Relaxed structures from a DFT study of Na on Bi's site in SrBi2Ta2O9 (Cmc21)

They can include metastable forms and reference structures, such as a clean host or a free molecule. Learned potentials proposed many of the starting structures, and made any amorphous part.

A periodic cell (Bi15NaO72Sr8Ta16), relaxed in r2SCAN with forces of up to 0.32 eV/Å left:
112
Lattice="0 0 -11.1166 0 11.1055 -5.5583 12.5713 -2.7764 0" pbc="T T T"
O 10.452 8.421 -15.552
O 1.694 8.385 -15.395
O 6.381 8.408 -15.112
O 12.569 3.936 -14.09
O 3.951 7.354 -14.075
Ta 10.478 4.196 -13.987
O 8.626 4.554 -14.046
Ta 2.091 6.962 -14.005
Sr 0.009 9.752 -13.982
Bi 5.03 4.006 -13.471
Bi 7.563 6.747 -13.471
Bi 4.969 9.492 -13.44
O 10.485 2.694 -12.757
O 10.432 8.234 -12.765
O 2.074 5.484 -12.734
O 1.707 2.727 -12.604
O 10.889 5.511 -12.603
O 1.682 8.274 -12.617
O 6.38 2.799 -12.317
O 6.258 5.503 -12.264
O 6.274 8.219 -12.312
O 8.652 0.974 -11.439
O 3.942 9.36 -11.426
O 12.559 1.633 -11.277
O 3.96 3.881 -11.338
O 8.616 6.607 -11.303
O 0.018 9.97 -11.284
Sr 0.014 1.395 -11.179
Ta 10.479 1.38 -11.227
Ta 2.128 4.163 -11.22
Sr 0.008 6.931 -11.197
Ta 10.449 6.937 -11.22
Ta 2.071 9.724 -11.232
O 6.179 -0.11 -10.903
Bi 7.782 -1.554 -10.779
Bi 5.064 7.01 -10.781
Na 4.925 1.771 -10.713
Bi 7.489 4.175 -10.721
O 2.126 0.078 -9.951
O 10.386 2.872 -9.974
O 10.49 8.425 -9.977
O 2.108 5.635 -9.943
O 10.854 0.071 -9.836
O 1.736 2.826 -9.828
O 10.867 5.611 -9.835
O 1.732 8.387 -9.836
O 6.278 8.368 -9.556
O 6.245 5.583 -9.541
O 6.455 2.834 -9.357
O 8.589 -1.043 -8.724
O 12.515 -1.604 -8.526
O 12.558 3.907 -8.537
O 8.637 4.588 -8.45
O 3.943 7.311 -8.473
Ta 10.478 -1.374 -8.45
Ta 2.173 1.418 -8.445
O 3.976 1.75 -8.399
Sr 0.005 4.157 -8.423
Ta 10.471 4.182 -8.449
Ta 2.086 6.95 -8.43
Sr 12.568 6.955 -8.43
Bi 5.102 3.918 -8.028
Bi 7.557 6.704 -7.988
Bi 4.937 9.412 -7.97
Bi 7.614 1.343 -7.794
O 2.063 -0.081 -7.195
O 10.433 2.671 -7.209
O 2.086 5.471 -7.162
O 10.478 8.233 -7.206
O 1.678 2.728 -7.054
O 1.646 8.278 -7.068
O 10.779 -0.066 -7.05
O 10.897 5.486 -7.042
O 6.285 -0.081 -6.874
O 6.279 5.459 -6.75
O 6.316 8.235 -6.77
O 6.36 2.719 -6.657
O 8.595 1.088 -5.757
O 8.622 6.631 -5.779
O 3.903 9.226 -5.832
Sr 12.562 -1.386 -5.657
O 12.528 1.629 -5.748
O 3.946 3.752 -5.701
Ta 2.124 4.139 -5.664
Ta 10.492 6.922 -5.679
Ta 2.094 9.714 -5.667
O 0.006 9.977 -5.735
Ta 10.493 1.405 -5.647
Sr 0.012 6.932 -5.632
Bi 7.524 4.335 -5.161
Bi 5.065 7.104 -5.184
Bi 7.508 -1.216 -5.091
Bi 5.003 1.58 -5.116
O 2.154 0.086 -4.404
O 10.445 2.887 -4.405
O 2.103 5.627 -4.392
O 10.851 0.068 -4.273
O 1.658 2.831 -4.282
O 10.862 5.619 -4.273
O 6.309 2.872 -3.958
O 6.287 5.646 -3.951
O 6.235 0.074 -3.925
O 8.622 -1.057 -2.998
O 0.018 1.141 -2.978
O 3.934 1.822 -3.019
Ta 10.475 -1.373 -2.887
Ta 2.089 1.412 -2.883
Sr 0.01 4.186 -2.848
Bi 7.552 1.344 -2.335
O 2.127 -0.082 -1.631
O 10.903 -0.072 -1.501
O 6.139 -0.029 -1.264

A periodic cell (Bi15NaO72Sr8Ta16), relaxed in r2SCAN with forces of up to 0.25 eV/Å left:
112
Lattice="0 0 -11.1166 0 11.1055 -5.5583 12.5713 -2.7764 0" pbc="T T T"
O 10.426 8.434 -15.513
O 1.714 8.4 -15.383
O 6.265 8.354 -15.098
O 12.529 3.952 -14.104
O 8.621 4.592 -14.141
O 3.947 7.251 -14.056
Ta 10.471 4.19 -14.007
Ta 2.099 6.974 -13.995
Sr 0.008 9.743 -13.971
Bi 7.54 6.827 -13.607
Bi 5.064 9.579 -13.578
Bi 5.004 4.049 -13.476
O 10.423 2.684 -12.757
O 1.976 5.502 -12.745
O 10.539 8.249 -12.749
O 1.687 2.733 -12.612
O 10.836 5.492 -12.594
O 1.695 8.295 -12.608
O 6.324 5.506 -12.353
O 6.35 2.708 -12.335
O 6.311 8.258 -12.335
O 3.921 3.986 -11.479
O 8.639 0.914 -11.352
O 12.536 1.629 -11.271
O 8.617 6.712 -11.342
O 12.564 7.172 -11.261
O 3.957 9.329 -11.261
Sr 0.018 1.399 -11.182
Ta 10.471 1.389 -11.221
Ta 2.103 4.174 -11.234
Sr -0.001 6.948 -11.195
Ta 10.498 6.964 -11.221
Ta 2.133 9.718 -11.219
O 6.299 2.828 -10.861
Bi 7.732 4.537 -10.816
Bi 5.058 7.07 -10.766
Bi 7.475 -1.204 -10.74
Na 4.796 1.159 -10.736
O 2.192 0.101 -9.951
O 10.42 2.87 -9.968
O 2.071 5.649 -9.958
O 10.474 8.44 -9.96
O 10.853 0.066 -9.821
O 1.761 2.845 -9.833
O 10.813 5.616 -9.834
O 1.696 8.392 -9.825
O 6.327 5.61 -9.576
O 6.313 8.368 -9.536
O 6.248 -0.049 -9.422
O 0.015 1.159 -8.554
O 12.541 3.948 -8.524
O 8.596 4.52 -8.535
Ta 2.101 6.973 -8.454
O 3.955 7.27 -8.544
Ta 10.516 -1.358 -8.434
O 8.653 -0.988 -8.378
Ta 2.158 1.426 -8.434
O 3.97 1.815 -8.38
Sr 0.013 4.191 -8.446
Ta 10.464 4.18 -8.431
Sr 12.569 6.952 -8.417
Bi 7.579 1.052 -7.955
Bi 5.024 9.511 -7.962
Bi 7.515 6.728 -7.939
Bi 4.915 3.954 -7.794
O 2.097 -0.075 -7.168
O 10.462 2.683 -7.193
O 2.083 5.477 -7.196
O 10.469 8.245 -7.187
O 1.703 8.286 -7.053
O 10.942 -0.042 -7.043
O 1.664 2.741 -7.049
O 10.853 5.505 -7.046
O 6.306 2.666 -6.82
O 6.271 8.199 -6.752
O 6.27 -0.118 -6.701
O 6.221 5.46 -6.728
O 8.632 0.966 -5.835
O 3.936 3.855 -5.842
O 3.951 9.34 -5.775
Ta 10.47 1.377 -5.67
Ta 2.031 4.179 -5.666
O 0.002 4.452 -5.72
O 8.615 6.556 -5.739
Ta 10.454 6.949 -5.653
Ta 2.11 9.726 -5.658
O 0.009 9.979 -5.716
Sr 0.021 1.367 -5.639
Sr 12.564 4.198 -5.636
Bi 7.532 -1.316 -5.201
Bi 5.016 7.06 -5.204
Bi 5.093 1.498 -5.139
Bi 7.558 4.314 -5.144
O 2.12 0.094 -4.391
O 10.412 2.867 -4.417
O 2.103 5.65 -4.401
O 10.878 0.074 -4.272
O 1.711 2.851 -4.278
O 10.871 5.631 -4.274
O 6.284 0.024 -3.978
O 6.336 2.83 -3.953
O 6.269 5.635 -3.999
O 8.639 -0.996 -2.963
O 0.007 1.152 -2.968
O 3.955 1.793 -2.99
Ta 10.504 -1.366 -2.874
Ta 2.114 1.415 -2.88
Sr 12.566 1.422 -2.847
Bi 7.599 1.064 -2.375
O 2.12 -0.066 -1.615
O 10.901 -0.053 -1.495
O 6.272 -0.172 -1.219

A periodic cell (Bi35NaO162Sr18Ta36, charge -2), relaxed in r2SCAN:
252
Lattice="12.5713 8.3291 0 12.5713 -8.3291 0 0 0 -16.6749" pbc="T T T"
Bi 7.503 -1.178 -16.327
Bi 17.627 -1.232 -16.339
Na 5.057 1.548 -16.34
Bi 20.129 1.564 -16.308
Bi 7.482 4.234 -16.34
Bi 17.585 4.324 -16.329
O 10.479 -2.69 -15.533
O 14.693 -2.693 -15.523
O 2.15 0.082 -15.507
O 23.034 0.088 -15.534
O 10.447 2.866 -15.516
O 14.659 2.858 -15.534
O 10.876 -5.489 -15.404
O 14.323 -5.496 -15.39
O 10.871 0.063 -15.396
O 14.272 0.06 -15.408
O 10.879 5.617 -15.402
O 14.266 5.614 -15.399
O 6.288 -2.709 -15.142
O 18.829 -2.699 -15.143
O 18.877 0.091 -15.135
O 18.848 2.864 -15.131
O 6.245 -0.005 -15.032
O 6.422 2.893 -14.977
O 16.523 4.504 -14.166
O 12.561 -7.174 -14.092
O 12.586 -1.624 -14.085
O 8.629 -1.06 -14.11
O 16.522 -0.989 -14.105
O 21.204 1.78 -14.139
O 12.576 3.922 -14.081
Ta 10.488 -6.925 -14.017
Sr 12.583 -4.154 -13.996
Ta 10.462 -1.374 -14.018
Ta 14.678 -1.375 -14.016
Ta 2.163 1.414 -14.005
Sr 12.574 1.4 -13.987
Ta 10.477 4.189 -14.007
Ta 14.682 4.181 -14.019
O 8.65 4.602 -14.039
Sr 12.588 6.968 -13.987
O 3.968 1.777 -13.917
Bi 7.453 1.276 -13.666
Bi 17.626 -4.386 -13.622
Bi 7.534 -4.321 -13.552
Bi 20.128 -1.599 -13.552
Bi 5.095 -1.473 -13.632
Bi 17.607 1.201 -13.547
O 10.474 -2.858 -12.751
O 23.024 -0.08 -12.752
O 14.697 2.697 -12.753
O 14.69 -2.852 -12.741
O 2.095 -0.08 -12.732
O 10.457 2.702 -12.736
O 10.871 -5.605 -12.621
O 14.24 -5.595 -12.615
O 14.27 -0.051 -12.626
O 10.861 -0.049 -12.617
O 10.914 5.506 -12.618
O 14.299 5.501 -12.617
O 18.841 -2.876 -12.355
O 6.311 -2.824 -12.371
O 18.843 2.699 -12.356
O 18.881 -0.089 -12.344
O 6.241 -0.04 -12.322
O 6.302 2.693 -12.304
O 21.204 -1.786 -11.368
O 16.521 0.996 -11.35
O 16.513 -4.56 -11.284
O 8.623 -4.541 -11.347
O 12.56 -3.911 -11.296
O 12.59 1.637 -11.312
O 12.563 7.192 -11.295
Sr 12.574 -6.949 -11.22
Ta 10.475 -4.17 -11.241
Ta 14.682 -4.181 -11.241
O 3.952 -1.761 -11.228
Ta 2.119 -1.395 -11.232
Sr 12.576 -1.394 -11.221
O 8.626 1.008 -11.215
Ta 10.453 1.376 -11.236
Ta 14.671 1.381 -11.242
Sr 12.578 4.155 -11.213
Ta 10.479 6.931 -11.242
Bi 7.547 -1.155 -10.795
Bi 17.613 -1.207 -10.785
Bi 5.027 1.571 -10.805
Bi 20.107 1.588 -10.771
Bi 7.52 4.328 -10.797
Bi 17.603 4.402 -10.787
O 10.448 -2.687 -9.971
O 14.679 -2.691 -9.968
O 2.104 0.088 -9.956
O 23.012 0.085 -9.972
O 10.483 2.863 -9.962
O 14.697 2.863 -9.973
O 10.87 -5.493 -9.846
O 14.255 -5.495 -9.839
O 10.908 0.056 -9.844
O 14.274 0.06 -9.845
O 10.869 5.612 -9.841
O 14.243 5.609 -9.844
O 6.319 -2.667 -9.57
O 18.847 -2.683 -9.58
O 6.261 0.098 -9.557
O 18.872 0.1 -9.573
O 6.295 2.865 -9.563
O 18.837 2.887 -9.572
O 8.63 -0.98 -8.572
O 16.523 -0.998 -8.563
O 21.191 1.784 -8.565
O 16.518 4.569 -8.581
O 12.559 -7.183 -8.527
Ta 10.467 -6.924 -8.464
Ta 14.671 -6.917 -8.459
O 12.574 -1.631 -8.524
Ta 10.472 -1.363 -8.467
Ta 14.677 -1.372 -8.466
O 3.94 1.79 -8.525
O 12.578 3.923 -8.52
Ta 10.468 4.182 -8.462
Ta 14.674 4.188 -8.466
O 8.624 4.551 -8.54
Sr 12.568 -4.146 -8.443
Sr 12.575 1.406 -8.44
Sr 12.572 6.958 -8.44
Bi 7.53 -4.329 -7.999
Bi 17.594 -4.345 -8
Bi 20.115 -1.575 -7.989
Bi 5.046 -1.548 -8.006
Bi 7.533 1.225 -8.009
Bi 17.608 1.212 -7.991
O 10.452 -2.85 -7.196
O 14.693 -2.849 -7.19
O 2.109 -0.07 -7.182
O 23.022 -0.076 -7.194
O 10.456 2.703 -7.186
O 14.695 2.704 -7.194
O 10.872 -5.603 -7.068
O 14.252 -5.599 -7.064
O 10.873 -0.049 -7.064
O 14.27 -0.049 -7.069
O 10.884 5.503 -7.066
O 14.276 5.504 -7.065
O 6.296 -2.863 -6.799
O 18.838 -2.864 -6.791
O 6.27 -0.074 -6.793
O 18.875 -0.092 -6.791
O 6.299 2.697 -6.797
O 18.847 2.687 -6.794
O 8.625 -4.542 -5.776
O 16.517 -4.544 -5.797
O 12.574 -3.91 -5.759
O 3.95 -1.767 -5.772
O 21.199 -1.764 -5.797
O 8.622 1.01 -5.776
O 16.521 1.015 -5.787
O 12.571 1.637 -5.757
O 12.573 7.192 -5.754
Sr 12.573 -6.946 -5.658
Ta 10.472 -4.17 -5.686
Ta 14.672 -4.171 -5.685
Ta 2.105 -1.395 -5.682
Sr 12.572 -1.389 -5.661
Ta 10.466 1.382 -5.682
Ta 14.674 1.383 -5.686
Sr 12.573 4.158 -5.66
Ta 10.473 6.933 -5.684
Bi 7.544 -1.19 -5.186
Bi 17.615 -1.21 -5.202
Bi 5.036 1.568 -5.215
Bi 20.116 1.582 -5.207
Bi 7.531 4.337 -5.203
Bi 17.601 4.36 -5.2
O 10.473 -2.692 -4.418
O 14.685 -2.69 -4.41
O 2.119 0.081 -4.404
O 23.036 0.087 -4.416
O 10.454 2.863 -4.408
O 14.673 2.861 -4.415
O 10.884 -5.49 -4.29
O 14.274 -5.49 -4.287
O 10.873 0.065 -4.285
O 14.27 0.064 -4.29
O 10.876 5.617 -4.287
O 14.262 5.612 -4.288
O 6.297 -2.671 -4.006
O 18.854 -2.669 -4.015
O 6.256 0.097 -4.004
O 18.871 0.111 -4.013
O 6.31 2.854 -4.026
O 18.85 2.884 -4.011
O 12.585 -7.177 -2.979
O 12.571 -1.614 -2.981
O 8.623 -1.047 -3.037
O 16.517 -0.994 -2.999
O 3.956 1.779 -3.012
O 21.205 1.775 -3.009
O 12.561 3.922 -2.973
O 16.517 4.523 -3.018
O 8.627 4.57 -3.005
Ta 10.481 -6.921 -2.903
Ta 14.682 -6.921 -2.9
Sr 12.579 -4.143 -2.873
Ta 10.467 -1.371 -2.905
Ta 14.671 -1.368 -2.903
Sr 12.567 1.402 -2.877
Ta 10.473 4.184 -2.9
Ta 14.671 4.186 -2.901
Sr 12.577 6.961 -2.872
Bi 7.544 -4.32 -2.415
Bi 17.597 -4.347 -2.373
Bi 20.123 -1.559 -2.409
Bi 5.046 -1.523 -2.412
Bi 17.608 1.229 -2.428
Bi 7.498 1.271 -2.376
O 10.475 -2.855 -1.637
O 14.657 -2.838 -1.629
O 2.131 -0.069 -1.623
O 23.057 -0.074 -1.64
O 10.436 2.704 -1.625
O 14.663 2.704 -1.634
O 10.887 -5.606 -1.509
O 14.279 -5.6 -1.506
O 10.846 -0.052 -1.502
O 14.261 -0.045 -1.509
O 10.885 5.502 -1.505
O 14.271 5.504 -1.509
O 6.294 -2.87 -1.232
O 18.826 -2.82 -1.206
O 6.264 -0.096 -1.239
O 18.871 -0.077 -1.232
O 18.857 2.686 -1.236
O 6.38 2.789 -1.244
O 16.536 -4.473 -0.272
O 21.203 -1.72 -0.253
O 8.634 -4.543 -0.234
O 12.576 -3.929 -0.184
O 3.947 -1.802 -0.217
O 8.606 1.031 -0.173
O 16.517 1.041 -0.238
O 12.551 1.636 -0.196
O 12.591 7.199 -0.189
Sr 12.588 -6.939 -0.082
Ta 10.485 -4.171 -0.121
Ta 14.706 -4.176 -0.122
Ta 2.11 -1.388 -0.112
Sr 12.574 -1.401 -0.095
Ta 10.467 1.384 -0.113
Ta 14.673 1.379 -0.124
Sr 12.577 4.161 -0.091
Ta 10.47 6.935 -0.121

A periodic cell (Bi35NaO162Sr18Ta36), relaxed in r2SCAN with forces of up to 0.11 eV/Å left:
252
Lattice="12.5713 8.3291 0 12.5713 -8.3291 0 0 0 -16.6749" pbc="T T T"
Bi 7.791 -1.577 -16.361
O 6.188 -0.126 -16.449
Bi 17.643 -1.257 -16.348
Bi 20.123 1.542 -16.297
Na 4.912 1.76 -16.301
Bi 7.494 4.202 -16.286
Bi 17.626 4.326 -16.306
O 10.468 -2.697 -15.549
O 14.664 -2.7 -15.512
O 2.163 0.071 -15.521
O 23.037 0.073 -15.528
O 10.434 2.855 -15.525
O 14.719 2.854 -15.527
O 10.862 -5.504 -15.403
O 14.331 -5.508 -15.396
O 14.274 0.046 -15.399
O 10.886 0.056 -15.408
O 10.888 5.603 -15.405
O 14.265 5.601 -15.4
O 6.393 -2.721 -15.127
O 18.823 -2.726 -15.112
O 18.891 0.062 -15.126
O 18.851 2.831 -15.093
O 6.456 2.85 -14.923
O 8.598 -1.052 -14.301
O 12.565 -7.171 -14.097
O 12.535 -1.637 -14.073
O 16.523 -1.017 -14.083
O 21.204 1.759 -14.108
O 12.593 3.9 -14.095
O 16.534 4.573 -14.109
Ta 10.5 -6.942 -14.013
Sr 12.589 -4.174 -13.998
Ta 10.475 -1.385 -14.023
Ta 14.69 -1.381 -14.012
Ta 2.185 1.407 -14.015
Sr 12.57 1.386 -13.997
O 3.992 1.753 -13.958
Ta 10.485 4.185 -14.017
Ta 14.671 4.172 -14.018
O 8.653 4.576 -14.022
Sr 12.589 6.968 -14.001
Bi 17.667 -4.401 -13.602
Bi 7.572 -4.397 -13.504
Bi 4.98 -1.64 -13.455
Bi 20.122 -1.606 -13.54
Bi 17.62 1.181 -13.542
Bi 7.616 1.352 -13.391
O 10.404 -2.864 -12.76
O 2.091 -0.091 -12.755
O 10.461 2.69 -12.757
O 14.679 -2.858 -12.738
O 23.052 -0.094 -12.743
O 14.695 2.688 -12.747
O 10.87 -5.61 -12.624
O 14.267 -5.606 -12.622
O 10.799 -0.065 -12.629
O 14.253 -0.06 -12.625
O 10.925 5.496 -12.617
O 14.268 5.487 -12.627
O 6.294 -0.087 -12.474
O 6.297 -2.902 -12.321
O 18.854 -2.886 -12.326
O 18.884 -0.112 -12.334
O 18.845 2.654 -12.315
O 6.356 2.706 -12.231
O 3.96 -1.77 -11.428
O 8.624 -4.575 -11.323
O 16.52 -4.572 -11.256
O 12.554 -3.921 -11.315
O 21.208 -1.776 -11.34
O 16.523 0.989 -11.337
O 8.608 1.089 -11.349
O 12.552 1.622 -11.33
O 12.603 7.18 -11.289
Sr 12.577 -6.949 -11.23
Ta 10.476 -4.183 -11.237
Ta 14.686 -4.19 -11.24
Sr 12.565 -1.407 -11.218
Ta 10.5 1.393 -11.226
Ta 14.688 1.362 -11.243
Sr 12.593 4.151 -11.207
Ta 10.475 6.916 -11.239
Ta 14.656 6.935 -11.244
Bi 17.618 -1.245 -10.77
Bi 7.528 -1.224 -10.731
Bi 20.125 1.531 -10.746
Bi 4.989 1.596 -10.715
Bi 7.535 4.329 -10.739
Bi 17.621 4.288 -10.725
O 10.454 -2.693 -9.979
O 14.666 -2.702 -9.966
O 2.154 0.074 -9.972
O 23.043 0.071 -9.971
O 14.682 2.842 -9.973
O 10.468 2.866 -9.966
O 14.256 0.052 -9.851
O 10.876 -5.504 -9.842
O 14.247 -5.506 -9.846
O 10.857 0.06 -9.849
O 10.887 5.604 -9.841
O 14.311 5.602 -9.85
O 6.313 -2.697 -9.56
O 6.258 0.086 -9.576
O 18.873 0.074 -9.559
O 18.844 -2.69 -9.545
O 18.86 2.847 -9.547
O 6.298 2.867 -9.518
O 8.613 -1.025 -8.593
O 16.516 -1.005 -8.563
O 3.948 1.782 -8.57
O 16.538 4.516 -8.552
O 12.586 -7.202 -8.537
Ta 10.482 -6.935 -8.461
Ta 14.667 -6.927 -8.458
O 12.559 -1.627 -8.531
Ta 10.466 -1.385 -8.457
Ta 14.672 -1.381 -8.465
O 21.202 1.748 -8.548
O 12.588 3.921 -8.532
Ta 14.683 4.167 -8.457
O 8.637 4.553 -8.521
Sr 12.576 -4.152 -8.439
Sr 12.576 1.392 -8.424
Ta 10.48 4.181 -8.448
Sr 12.59 6.941 -8.434
Bi 7.564 -4.357 -7.958
Bi 17.601 -4.338 -7.956
Bi 20.122 -1.573 -7.963
Bi 7.526 1.215 -7.951
Bi 17.602 1.186 -7.969
Bi 5.043 -1.574 -7.947
O 10.447 -2.868 -7.199
O 14.687 -2.858 -7.19
O 2.131 -0.084 -7.192
O 23.051 -0.09 -7.192
O 10.473 2.691 -7.193
O 14.691 2.687 -7.191
O 10.891 -5.618 -7.069
O 14.274 -5.612 -7.066
O 10.857 -0.061 -7.067
O 14.27 -0.06 -7.069
O 10.901 5.494 -7.06
O 14.287 5.492 -7.069
O 6.303 -2.903 -6.78
O 18.849 -2.871 -6.765
O 6.269 -0.101 -6.763
O 18.878 -0.104 -6.771
O 6.306 2.688 -6.761
O 18.851 2.669 -6.771
O 8.636 -4.57 -5.782
O 16.523 -4.559 -5.771
O 12.577 -3.92 -5.758
O 3.963 -1.787 -5.779
O 21.211 -1.766 -5.789
O 8.619 1.016 -5.773
O 16.528 0.997 -5.787
Sr 12.584 -6.954 -5.654
Ta 10.483 -4.183 -5.678
Ta 14.679 -4.179 -5.676
Sr 12.575 -1.397 -5.658
Ta 10.47 1.376 -5.677
Ta 14.683 1.368 -5.679
O 12.575 1.623 -5.748
Sr 12.588 4.147 -5.657
Ta 10.485 6.925 -5.681
Ta 14.684 6.926 -5.678
O 12.592 7.183 -5.749
Bi 17.614 -1.237 -5.171
Bi 20.117 1.53 -5.205
Bi 7.543 4.323 -5.19
Bi 17.62 4.308 -5.227
Bi 7.542 -1.188 -5.097
Bi 5.04 1.556 -5.142
O 10.469 -2.701 -4.419
O 14.707 -2.7 -4.409
O 2.138 0.078 -4.408
O 23.044 0.079 -4.414
O 10.456 2.86 -4.415
O 14.704 2.852 -4.413
O 10.889 -5.5 -4.285
O 14.267 -5.5 -4.288
O 10.87 0.054 -4.288
O 14.283 0.052 -4.287
O 10.887 5.607 -4.286
O 14.284 5.605 -4.29
O 6.29 -2.723 -3.999
O 18.866 -2.687 -3.989
O 18.877 0.085 -3.993
O 18.852 2.846 -4.008
O 6.325 2.862 -3.993
O 6.259 0.087 -3.909
O 12.586 -7.182 -2.969
O 12.589 -1.635 -3.002
O 8.636 -1.047 -2.986
O 16.529 -1.01 -2.986
O 3.955 1.8 -3.014
O 21.207 1.769 -3.002
O 12.584 3.909 -2.993
O 8.633 4.541 -2.986
O 16.52 4.559 -2.967
Ta 10.487 -6.936 -2.904
Sr 12.586 -4.157 -2.872
Ta 10.486 -1.379 -2.899
Ta 14.673 -1.379 -2.898
Ta 2.118 1.403 -2.896
Sr 12.58 1.39 -2.879
Ta 10.481 4.179 -2.901
Ta 14.657 4.171 -2.894
Sr 12.583 6.955 -2.878
Bi 7.56 -4.375 -2.448
Bi 17.618 -4.317 -2.367
Bi 4.948 -1.675 -2.428
Bi 20.138 -1.567 -2.391
Bi 17.604 1.208 -2.41
Bi 7.561 1.342 -2.333
O 10.495 -2.863 -1.638
O 14.655 -2.848 -1.623
O 2.145 -0.087 -1.635
O 23.054 -0.087 -1.639
O 10.487 2.699 -1.637
O 14.689 2.691 -1.631
O 10.877 -5.619 -1.506
O 14.292 -5.609 -1.498
O 10.916 -0.067 -1.511
O 14.27 -0.057 -1.507
O 10.893 5.497 -1.509
O 14.234 5.492 -1.521
O 6.319 -2.869 -1.229
O 18.837 -2.811 -1.181
O 18.89 -0.077 -1.214
O 6.141 -0.017 -1.24
O 18.857 2.688 -1.221
O 6.394 2.812 -1.213
O 3.912 -1.903 -0.282
O 8.663 0.984 -0.313
O 8.623 -4.487 -0.221
O 16.542 -4.452 -0.248
O 12.575 -3.948 -0.179
O 21.205 -1.73 -0.237
O 16.527 1.006 -0.235
O 12.585 1.64 -0.185
O 12.596 7.193 -0.189
Sr 12.595 -6.947 -0.081
Ta 10.498 -4.195 -0.126
Ta 14.706 -4.179 -0.12
Sr 12.586 -1.419 -0.094
Ta 10.49 1.369 -0.124
Ta 14.684 1.368 -0.119
Sr 12.575 4.15 -0.097
Ta 10.47 6.927 -0.124
Ta 14.669 6.926 -0.117
